According to PET-OMat-S (machine-learned potential), MoGaO₃ (C2/c) (remark: not the ground state; without LO-TO splitting) has a highest Γ-point phonon frequency of 745 cm-1.

At the TM level, the (001) surface of Cd2CuP2O8 (P-1) (6.5 Å film) shows an electron affinity χ of 5.28 eV.

According to r2SCAN, Cl at the F position (next to 1 Mg and 2 Mn) in MgMnF₄ (P2₁/c) (1/24 substitution) has a total magnetic moment per cell of 0.000 μB and a largest local spin magnetic moment μ_spin of 4.427 μB.

According to PBEsol, KAgRuF₆ (P312) has a largest local spin magnetic moment μ_spin of 1.234 μB.

At the r2SCAN level, the (100) surface plane of ordered In₀.₆Ga₀.₄P (I4̄m2) (8.0 Å thick layer) shows an electron affinity χ of 3.93 eV.

At the PET-MAD-S 1.6 (machine-learned potential) level, Ag substituting for In (11-fold site) in ZrPtIn5 (P4/mmm) (1 in 20) shows a substitution energy of -0.14 eV.

At the DD-r2SCANH level, Sn substituting for Ge in chalcopyrite ZnGeP2 (I-42d) (1 in 16) shows a calculated largest spacing between adjacent energy levels near the Fermi level of 1.926 eV and a calculated electronic gap between occupied and empty levels of 1.926 eV. Experiment gives undoped ZnGeP2 (I-42d) a band gap of 2.0 eV (single crystal, absorption edge and electroreflectance).

At the PBEsol level, Nb₄AuSiC₂ (P6̄m2) shows a heat of formation of -0.55 eV atom⁻¹.

At the BEEF-vdW level, a neutral missing Nb atom in NbWMo₂ (Fm3̄m) (supercell of 32 atoms) shows a density of electronic states g(E) within roughly 0.4 eV on either side of the Fermi level of 0.669 states/eV per atom.

At the PBEsol+D3(BJ) level, a neutral missing Ga atom (site 6 of 7) in Ga₇P₆Sb (R3m) (supercell of 42 atoms) (remark: doubtful: the moment doesn't fit the electron count, so bands are partly filled on this k-mesh) shows a total magnetic moment per cell of 0.691 μB and a largest local spin magnetic moment μ_spin of 0.050 μB.

According to PBEsol, the (101̄1) surface plane of dizirconium carbide (R3̄m) (11.3 Å thick layer) has a specific surface energy of 2.36 J m-2.

According to PBEsol, P at the N position (site 6 of 7) in Nb₂Mo₆CN₇ (P3m1) (P doping level: 14.3%) has a density of electronic states g(E) within roughly 0.4 eV on either side of the Fermi level of 0.366 states/eV per atom.

According to SevenNet-0 (machine-learned potential), F at the O position (next to 3 Hf and 3 Zr) in ordered Hf₀.₇₅Zr₂.₂₅O (R32) (1/8 substitution) has a substitution energy of 1.57 eV.

At the LDA level, neutral N at an interstitial site in MgAg₆Al (P6̄m2) (24-atom host supercell, chemical potentials taken from the elemental phases) (remark: doubtful: it includes the strain energy of another functional's geometry) shows a ΔEf of 0.01 eV.

At the HSE06+D3(BJ) level, ordered W₀.₇₅Mo₀.₂₅Se₁.₇₅Te₀.₂₅ (Pm) shows a calculated largest spacing between adjacent energy levels near the Fermi level of 1.101 eV and a calculated electronic gap between occupied and empty levels of 1.101 eV.

At the r2SCAN level, the (110) surface plane of L10 VRh (15.3 Å thick layer) shows a specific surface energy of 2.74 J m-2.

According to LDA, the (111) surface of UAl3 (Pm-3m) (9.7 Å film) (remark: not the ground state) has a magnetic moment per atom of 0.46 μ_B/atom.

At the SCAN level, Ti substituting for Pt in fluorite-type PtAl2 (Fm-3m) (1 in 8) (remark: doubtful: it includes the strain energy of another functional's geometry) shows a substitution energy of 5.65 eV.

According to r2SCAN, calcium nitride hydride (R3̄m) has a lattice parameter along the a axis of 3.557 Å and a lattice constant c of 17.48 Å.

At the r2SCAN level, Fe₃Al₂Si₃ (P1̄) shows a calculated largest spacing between adjacent energy levels near the Fermi level of 0.381 eV and a calculated electronic gap between occupied and empty levels of 0.381 eV. In experiments on Fe3Al2Si3 (P-1), the band gap is 0.18 eV (polycrystal, Arrhenius plot of resistivity).

According to WC, Sn at the Nb position (12-fold site) in Nb₅Te₄ (I4/m) (1/15 substitution) has a density of electronic states g(E) within roughly 0.4 eV on either side of the Fermi level of 0.608 states/eV per atom.

At the r2SCAN+D4 level, Ga₂Te₄Se (C2/m) shows a cell volume per atom of 30.9 Å³/atom.

At the HSEsol level, the (001) surface plane of CoCu₂Al₈ (C2/m) (5.0 Å thick layer) shows a calculated Eg of 0.00 eV.

At the rev-vdW-DF2 level, mercury(II) oxide (C2/c) (remark: doubtful) shows a hole effective mass mh* harmonically averaged over directions of 1.088 m0.

According to HSE06, a film with its surfaces parallel to the (010) planes of Ba₃In₂Bi₄ (~7 Å thick, indexed on the ordered crystal's axes, outermost In replaced by Ga) has an electron affinity χ of 2.92 eV.

At the r2SCAN+SOC level, the (100) surface plane of Rh₃In (I4/mmm) (7.9 Å thick layer) shows a density of electronic states g(E) within roughly 0.2 eV on either side of the Fermi level of 1.163 states/eV per atom.

According to PBEsol, a sheet of Mo2SSe3 (remark: doubtful) has an IP of 5.65 eV.

At the r2SCAN level, Ca₄Ir₄RuAu₃ (P2/m) shows a bulk modulus of 137 GPa.

According to BLYP, SrLa₂Ir₆Si₆ (Fmmm) has a density of electronic states g(E) within roughly 0.4 eV on either side of the Fermi level of 0.366 states/eV per atom.

At the SOGGA level, LiIrSn4 (Fmmm) shows a density of electronic states g(E) within roughly 0.4 eV on either side of the Fermi level of 0.246 states/eV per atom.

According to PBEsol, the (112̄0) surface plane of PtNi₆ (R3̄m) (3.8 Å thick layer) has a magnetic moment per atom of 0.72 μ_B/atom.

At the HSE06 level, Mg₃Sc₂SiO₈ (Cm) shows a lattice parameter along the a axis of 16.58 Å, a lattice constant b of 3.240 Å, a lattice constant c of 5.714 Å, a crystal density of 3.471 g cm⁻³, a mean NN distance of 1.887 Å and a conventional unit cell angle β of 96.36 deg.